RbNaMgO2 [C2/c] | HSE06 | theoretical Eg (direct) 4.218 eV | harmonic average of the effective mass of holes over crystal directions 4.957 m_e
SbNS2Cl6 [Immm], at 1 GPa | HSE06+D3 | theoretical Eg (direct) 2.822 eV
lithium metagermanate [Cmc2_1, No. 36] | DSH | theoretical Eg (direct) 7.714 eV; vs measured: optical gap 6.0 eV
Cd2Pb2S3Te [Pm, No. 6] | HSE06 | theoretical Eg (direct) 2.061 eV
Br3ClKOV [P1, No. 1], (001) in-plane biaxial strain of +1.5% | DSH | theoretical Eg (direct) 3.643 eV
CsGaSe2 [C2/c, No. 15], pressurized to 0.5 GPa | HSE06 | theoretical Eg (direct) 3.636 eV
AsCdInS [R3m, No. 160] | PBEsol (remark: doubtful: the gap is so narrow that the bands may be crossed or inverted) | theoretical Eg (direct) 0.031 eV
HNSr [I4mm, No. 107] | r2SCANh | theoretical Eg (direct) 3.027 eV
Cs2H4Mg [I4/mmm, No. 139], uniaxial strain ε = -0.8% along [100] | HSE06 | theoretical Eg (direct) 4.264 eV | E_strained − E_unstrained 0.127 meV/atom | uniaxial stress σ (positive in tension) -0.257 GPa
Cs2SnTe4Zn2 [C2/m, No. 12], constrained to the Cs2Cd2SnTe4 lattice | DD-RSH-CAM | theoretical Eg (direct) 1.883 eV
Zn2CdHgS3Se [Pm], +1.2% biaxial strain in the (001) plane | HSE06 | theoretical Eg (direct) 1.518 eV | E_strained − E_unstrained 2.106 meV/atom | half-trace of the in-plane stress tensor (compression negative) 1.191 GPa
rhenium nitride tetrachloride [I4, No. 79], pressurized to 6 GPa | HISS | theoretical Eg (direct) 2.258 eV
CdCl4Na2 [Cmmm, No. 65], constrained to the Na2MgCl4 lattice | HSE06 | theoretical Eg (direct) 5.416 eV
Cd4S2SeTe [I-42m] | PBE0 | theoretical Eg (direct) 2.163 eV
Cs4P2Zn [R-3m, No. 166], (0001) in-plane biaxial strain of +1.6% | HSE06 | theoretical Eg (direct) 1.708 eV
half-Heusler lithium zinc phosphide, pressurized to 6 GPa | HSE06 | theoretical Eg (direct) 2.977 eV
AlGa5N6 [R3, No. 146] | r2SCAN | theoretical Eg (direct) 2.715 eV
AgLaOSe [P4/nmm, No. 129], uniaxial strain ε = +2% along [001] | PBEsol+D3 | theoretical Eg (direct) 1.363 eV
Mg2S3TeZn2 [P3m1, No. 156] | GW (G0W0@HSE06) | theoretical Eg (direct) 1.888 eV
2H-tungsten telluride, uniaxial strain ε = +1.6% along [0001] | r2SCAN+rVV10 | theoretical Eg (direct) 1.102 eV
Rb2AuCuSe2 [C2/m] | optB88-vdW | theoretical Eg (direct) 1.412 eV
CuAu-ordered AlGaN2, pressurized to 16 GPa | GW (G0W0@PBE) | theoretical Eg (direct) 4.916 eV
GeSe6SiZn2 [R3, No. 146], uniaxial strain ε = -1.5% along [0001] | optB88-vdW+U | theoretical Eg (direct) 0.349 eV
Mg2SSe [P-4m2, No. 115], +2.4% strain along the [001] axis, no transverse cell relaxation | MGGAC | theoretical Eg (direct) 4.087 eV